Lattice constant c, by material and method

ScNiSn (P-62m)
- calculated, r2SCAN: 3.58 Å
- experiment: 3.533 Å

BaCo2Al9 (P6/mmm)
- calculated, PBE: 3.973 Å
- experiment: 3.97 Å (powder XRD)
- experiment: 3.94 Å

Cr5BSi3 (P63/mcm)
- calculated, PBEsol: 4.634 Å
- calculated, PBE: 4.707 Å
- experiment: 4.73 Å (D8_8, approximate composition)

NdPd2Si2 (I4/mmm)
- calculated, PBEsol: 10.04 Å
- experiment: 9.891 Å (powder, diffraction)

LaIr4B4 (P42/n)
- calculated, r2SCAN: 3.959 Å
- experiment: 3.974 Å (diffraction)
- experiment: 3.974 Å (NdCo4B4 type, X-ray diffraction)

quartz-type BPO4 (P3121)
- calculated, PBE: 10.06 Å
- calculated, LDA: 9.884 Å
- calculated, PBEsol: 9.972 Å
- experiment: 9.926 Å (quartz type, single crystal, rotating crystal and Weissenberg)

tetragonal LaVO4 (I41/amd)
- calculated, r2SCAN: 6.549 Å
- calculated, PBEsol: 6.493 Å
- calculated, PBE: 6.563 Å
- experiment: 6.542 Å (X-ray diffraction)
- experiment: 6.548 Å (powder)

NiAs-type FeSe
- calculated, PBE: 5.025 Å
- experiment: 5.96 Å (NiAs type)
- experiment: 5.97 Å (NiAs type)
- experiment: 5.88 Å (NiAs type)
- experiment: 5.87 Å (NiAs type, composition may deviate from nominal)

KDyS2 (R-3m)
- calculated, PBE: 22.1 Å
- experiment: 21.83 Å (α-NaFeO2 type, X-ray diffraction)
- experiment: 21.89 Å (single crystal, single-crystal X-ray diffraction)

PuOF (P4/nmm)
- calculated, PBEsol: 5.638 Å
- experiment: 5.72 Å (PbFCl type)

BaMo6S8 (R-3)
- calculated, PBEsol: 11.73 Å
- calculated, r2SCAN: 11.85 Å
- experiment: 11.7 Å (rhombohedral, hexagonal axes)

Sm3MnAlS7 (P63)
- calculated, PBE: 6.149 Å
- experiment: 6.1 Å

BaTe3 (P-421m)
- calculated, PBEsol: 4.246 Å
- experiment: 4.43 Å

Ba4Ta2O9 (P63/m)
- calculated, HSE06: 16.5 Å
- calculated, PBEsol: 16.45 Å
- calculated, r2SCAN: 16.53 Å
- experiment: 16.128 Å (diffraction)

Cr3GeN (P-421m)
- calculated, PBE: 3.994 Å
- experiment: 4.012 Å (tetragonal, X-ray diffraction)

Pu2O2Se (P-3m1)
- calculated, PBEsol: 6.785 Å
- experiment: 6.98 Å (La2O3 type)